Calculated properties

Pd3Ni3Ag2AuSn6 in #146, +1% biaxial strain in the (10-10) plane by PET-OMAD-S (machine-learned potential) → energy relative to the unstrained cell 1.680 meV/atom, mean in-plane stress, positive in tension 1.540 GPa
Ta2Mo3 in #139 by r²SCAN → bulk modulus 247 GPa
Sn3S2Se2Te2 in #156 by r2SCAN+D3(BJ) → calculated band gap 0.00 eV
CrCo2NiN in #123 by SevenNet-l3i5 (machine-learned potential) → lowest optical phonon at the zone centre (negative if imaginary) 44.84 cm⁻¹
tetragonal dimolybdenum nitride by r2SCAN+rVV10 → volume 11.9 Å³/atom [experiment: volume 11.76 Å³/atom (diffraction)]
C5N4 in R3c, at 1 GPa by r2SCAN+D3(BJ) → calculated smallest direct gap 5.920 eV
KTlAu2I4 in #23, -3.6% biaxial strain in the (010) plane by PBEsol (remark: doubtful) → electron effective mass 0.74 m_e
Na2CrO4 (disodium chromate) in #148, +0.5% biaxial strain in the (0001) plane by r²SCAN → calculated smallest direct gap 3.260 eV